First-principles data

When a two-dimensional crystal of BeSiCS (bilayer, one layer rotated by 180°, S directly above S) is calculated with PBE+D3, the calculated E_gap is 0.00 eV.
When a two-dimensional crystal of ordered In0.5Ga0.5Se is calculated with r2SCAN+rVV10, the calculated E_gap is 2.05 eV.
When Mg3Zn3S2Se4 [Pmn21] (2 + 2 superlattice) is calculated with HSE06@PBE, the calculated E_gap is 3.08 eV.
When orthorhombic Cd3STeSe [Pmm2] (periodic 1/1 multilayer) is calculated with HSE06@PBE, the calculated E_gap is 1.23 eV.
We ran DFT (PBE) on a two-dimensional crystal of ZrSSe (two monolayers stacked with a 180° twist, selenium above zirconium) and found that its calculated E_gap is 0.43 eV.
When monoclinic ordered Sn0.5Ge0.5Se0.25S0.25Te0.5 [Pm] (periodic 2/2 multilayer) is calculated with HSE06@PBE, the calculated E_gap is 0.80 eV.
When orthorhombic BaSnAsI [Pmm2] is calculated with hybrid DFT (HSE06) (remark: doubtful: the step to a band edge, which was taken from another method's bands, may not hold here), the calculated E_gap is 0.41 eV.
We ran DFT (PBEsol) on trigonal ordered In0.5Ga0.5P0.5Sb0.25As0.25 [P3m1] (periodic 1/1 multilayer) and found that its calculated E_gap is 0.00 eV.
We ran HSE06@PBE on MgSiO3 [C2/m] and found that its calculated E_gap is 6.28 eV. Experiment gives MgSiO3 (enstatite, Pbca) a band gap of 8.8 eV (300 K, normal-incidence specular reflectance).
When a sheet of Zn2PI (two layers, parallel, I over I) is calculated with GLLB-SC, the calculated E_gap is 1.64 eV.
When a two-dimensional crystal of WS2 (bilayer, 180° twist, S above a hollow site) is calculated with LDA (VWN), the calculated E_gap is 1.37 eV.
We ran HSE06@PBE on trigonal ordered Al0.5Ga0.5N [P-3m1] (periodic 4/4 multilayer) and found that its calculated E_gap is 2.78 eV.
We ran BLYP on trigonal InAl2As2Bi [P3m1] and found that its calculated E_gap is 0.00 eV.
We ran DFT (PBEsol) on tetragonal Co4Mn2TiSb [P4/nmm] (periodic 2/2 multilayer) and found that its calculated E_gap is 0.00 eV.
When a two-dimensional crystal of Bi3N4 is calculated with DFT (PBE), the calculated E_gap is 0.00 eV.
When trigonal ordered Hg0.5Zn0.5Se0.25S0.25Te0.5 [P3m1] (periodic 1/1 multilayer) is calculated with DFT (PBEsol), the calculated E_gap is 0.00 eV.
When trigonal ordered Ge0.25Si0.75 [P3m1] is calculated with MS2, the calculated E_gap is 0.80 eV.
We ran DFT (LDA) on trigonal ordered W0.5Mo0.5Se0.5S0.5Te [P3m1] (periodic 1/1 multilayer) and found that its calculated E_gap is 0.50 eV.
When triclinic ordered CoNiSi0.5Ge1.5 [P1] (periodic 2/2 multilayer) is calculated with DFT (LDA), the calculated E_gap is 0.00 eV.
When orthorhombic ordered ZrMo0.5W0.5Ge2Si2 [Pmc2_1] (periodic 2/2 multilayer) is calculated with DFT (r2SCAN), the calculated E_gap is 0.00 eV.
We ran PBE+D3(BJ) on a sheet of InGaS2 (two layers, parallel, S over S) and found that its calculated E_gap is 1.55 eV.
When tetragonal ordered CdS0.5Te0.25Se0.25 [P-4m2] (periodic 3/3 multilayer) is calculated with PBE+D3(BJ), the calculated E_gap is 0.45 eV.
When trigonal ordered Zn2PI0.5Br0.5 [P3m1] (periodic 1/1 multilayer) is calculated with DFT (LDA), the calculated E_gap is 0.00 eV.
When a sheet of InS is calculated with HSE06@PBE, the calculated E_gap is 2.70 eV.
We ran rev-vdW-DF2 on a sheet of MoTe2 and found that its calculated E_gap is 1.13 eV.
When orthorhombic ordered SnSe0.5S0.5 [Pmc2_1] is calculated with DFT (r2SCAN), the calculated E_gap is 0.78 eV.
When a two-dimensional crystal of Cd2AsBr is calculated with DFT (LDA), the calculated E_gap is 0.00 eV.
When tetragonal Li2SrTaNbO7 [I4mm] (periodic 1/1 multilayer) is calculated with HSE06@PBE, the calculated E_gap is 3.52 eV.
We ran PBE+D3(BJ) on a two-dimensional crystal of InSbSeTe2 (two monolayers stacked with a 180° twist, tellurium above selenium) (remark: doubtful: the gap is so narrow that the bands may be crossed or inverted) and found that its calculated E_gap is 0.12 eV.
We ran GW (G₀W₀@PBE) on tetragonal ordered GaAs0.5P0.5 [P-4m2] (periodic 2/2 multilayer) and found that its calculated E_gap is 1.54 eV. In experiments on GaAs0.5P0.5 (alloy, F-43m), the band gap is 2.0 eV (300 K).
We ran rev-vdW-DF2 on a sheet of In2GaSe4 and found that its calculated E_gap is 0.00 eV.
We ran DFT (PBE) on orthorhombic TiSnO4 [Cmmm] (periodic 1/1 multilayer) (remark: doubtful) and found that its calculated E_gap is 1.67 eV.